Simulation summary

Calculations on Mn2BaAs2 (I4/mmm) (at 20 GPa) with PBEsol yield a volume of 16.4 Å³ per atom. Calculations on FeLa2SiO6 (P-1) with r2SCAN (remark: not the ground state; doubtful: it includes the strain energy of another functional's geometry) yield a formation energy of -3.05 eV per atom. Calculations on TiHf2CN2 (P3m1) (-0.5% biaxial strain in the (11-20) plane) with PBE yield a density of states within about 0.2 eV of the Fermi level of 0.300 states/eV per atom, an energy relative to the unstrained cell of 1.007 meV/atom and a mean in-plane stress, positive in tension of -2.685 GPa. Calculations on InScN2 (R-3m) (-1.5% uniaxial strain along [0001]) with r2SCAN (remark: doubtful) yield a hole mass (harmonic mean over directions) of 0.637 m_e. With PET-OMat-S (machine-learned potential), we obtain for Ni2Co3Si10 (Immm) (+2.4% uniaxial strain along [100]) an energy relative to the unstrained cell of 3.616 meV/atom and a uniaxial stress, positive in tension of 3.842 GPa. With LDA, we obtain for W4S5Se3 (P3m1) a calculated smallest direct gap of 1.076 eV. Calculations on La2YLuO6 (Cm) with PBE yield a volume of 15.0 Å³ per atom. Calculations on ScTaO4 (Pnc2) (+1.6% uniaxial strain along [001]) with MACE-MPA-0 (machine-learned potential) yield an energy relative to the unstrained cell of 1.488 meV/atom and a uniaxial stress, positive in tension of 2.508 GPa. Calculations on Si2GeSb4 (P21/m) with PET-OMAD-S (machine-learned potential) yield a volume of 31.3 Å³ per atom. Calculations on Al2O3 (R3m) with rigid-ion Morse (force field) yield a volume of 8.8 Å³ per atom. Measurements on Al2O3 (R-3c) find a volume of 8.48 Å³/atom (diffraction). With r2SCAN, we obtain for a 2D sheet of ZrHfS4 (+3% biaxial strain in its plane) (remark: doubtful) an electron effective mass of 0.65 electron masses. With PET-OMAD-S (machine-learned potential), we obtain for Ge3Si (P-6m2) (+2% uniaxial strain along [0001], other dimensions held) a lowest optical phonon at the zone centre (negative if imaginary) of 52.60 cm⁻¹. With PBEsol, we obtain for MgHgTe10 (C2/m) a volume of 31.7 Å³ per atom. Calculations on TiTaO4 (I41md) with PBEsol yield a volume of 11.1 Å³ per atom. Calculations on Pb2SSe (P3m1) with PBE (remark: without LO-TO splitting) yield a highest zone-center phonon of 148 cm⁻¹. With PET-OMAD-S+D3(BJ) (machine-learned potential), we obtain for Al3P2As (P3m1) (-1% uniaxial strain along [0001]) a volume of 20.6 Å³ per atom. Calculations on MnKAs (P4/nmm) with PET-OMat-S (machine-learned potential) yield a bulk modulus of 7 GPa. Calculations on Na2Li3F5 (I4/mmm) (-1.5% biaxial strain in the (001) plane) with PW91 yield an electron effective mass of 0.81 electron masses. Calculations on VTi2HfO8 (Pmmm) (-1% uniaxial strain along [001]) with PBE yield a lattice constant a of 3.050 Å, a lattice constant b of 6.578 Å, a lattice constant c of 6.568 Å, a density of 5.711 g/cm³, a mean distance to the nearest neighbour of 1.968 Å and a shortest distance from O to its first shell of neighbours of 1.918 Å. With PBE, we obtain for MoW2GeSi5 (Cm) a formation energy of -0.31 eV per atom. With PBEsol, we obtain for Gd2AuSn4 (P-4m2) (on the lattice of Gd2AuBi4) (remark: doubtful) a density of states within about 0.2 eV of the Fermi level of 0.588 states/eV per atom and a spin polarisation near the Fermi level of -29.59 %. With PBE+D3(BJ), we obtain for Ga4TeSe3 (P3m1) (+2.4% biaxial strain in the (0001) plane) a strain normal to the (0001) plane of -1.800 %. Calculations on AlHf (P4/mmm) with PBEsol yield a density of states within about 0.2 eV of the Fermi level of 0.722 states/eV per atom, a mean Fermi velocity of 5.205 10⁵ m/s, a shear modulus (Hill average) of 65.76 GPa, a Young's modulus (Hill average) of 166.4 GPa, an elastic constant C11 of 194.1 GPa and an elastic constant C12 of 80.12 GPa. Calculations on CoBa3Ge5O14 (P321) with PBE+U yield a magnetic moment of 0.13 μB per atom.